Simulation summary

We ran DFT-LDA on θ-CuGa$_{2}$ (ε$_{biax}$ = +1.5% in the (001) plane) (remark: doubtful) and found that its strain energy per atom is 2.248 meV/atom.
When Zn4SSe2Te in Cm is calculated with PET-OMAD-S (machine-learned potential), the G$_{H}$ is 27.86 GPa, the modulus of elasticity (Hill average) is 72.55 GPa, the Voigt-Reuss-Hill Poisson ratio ν$_{VRH}$ is 0.302, the isotropic aggregate V$_{P}$ is 4.317 km/s, the transverse wave speed c$_{T}$ in a polycrystalline solid is 2.300 km/s and the Θ$_{D}$ (elastic) is 269.7 K.
When cubic trisodium bismuthide is calculated with r2SCAN meta-GGA, the mean atomic volume is 27.5 Å³/atom.
When Y$_{2}$GaAl$_{3}$N$_{6}$ in No. 156 is calculated with DFT-LDA, the Θ$_{D}$ (elastic) is 692.4 K.
When Cs$_{2}$Ge$_{2}$Br$_{3}$I$_{3}$ in No. 47 (P = 0.5 GPa) is calculated with DFT (PBE), the mean atomic volume is 38.7 Å³/atom.
When ordered MoS$_{0.25}$Se$_{1.75}$ in No. 8 (P = 3 GPa) is calculated with PBE+D3(BJ), the maximum first-shell S–neighbour separation r$_{max}$ is 2.399 Å and the change in cell volume is -4.793 %.
We ran non-SCC DFTB (tight binding) on alpha-cristobalite silicon(IV) oxide in No. 92 (P = 3 GPa) and found that its mean atomic volume is 11.3 Å³/atom. Measurements on SiO2 (P41212) at ambient pressure find a volume of 14.40 Å³/atom (338 K, diffraction).
We ran revTPSS on ordered Ga$_{0.5}$Al$_{0.5}$Sb in No. 156 and found that its calculated minimum vertical band gap is 0.431 eV.
When Ca2VN3 in C2/c (+2.25% biaxial strain in the (001) plane) is calculated with PET-OMAD-S (machine-learned potential), the strain energy per atom is 7.783 meV/atom and the mean in-plane normal stress in the tension-positive convention is 3.863 GPa.
When ordered In$_{0.5}$Al$_{0.5}$N in No. 122 is calculated with DFT (PBEsol) (remark: doubtful: it includes the strain energy of another functional's geometry), the enthalpy of formation is -0.74 eV/atom.
We ran DFT (PBE) on wurtzite InAs in P63mc (-1.5% biaxial strain in the (0001) plane) and found that its perpendicular strain ε$_{⊥}$ along the (0001) normal is 0.794 %.
We ran DFT (PBEsol) on SnPbO$_{3}$ in No. 38 (ε$_{biax}$ = -2.4% in the (001) plane) and found that its direction-averaged hole mass m$_{h}$ (harmonic mean) is 0.783 m_0, its strain energy per atom is 14.97 meV/atom and its mean in-plane normal stress in the tension-positive convention is -7.225 GPa.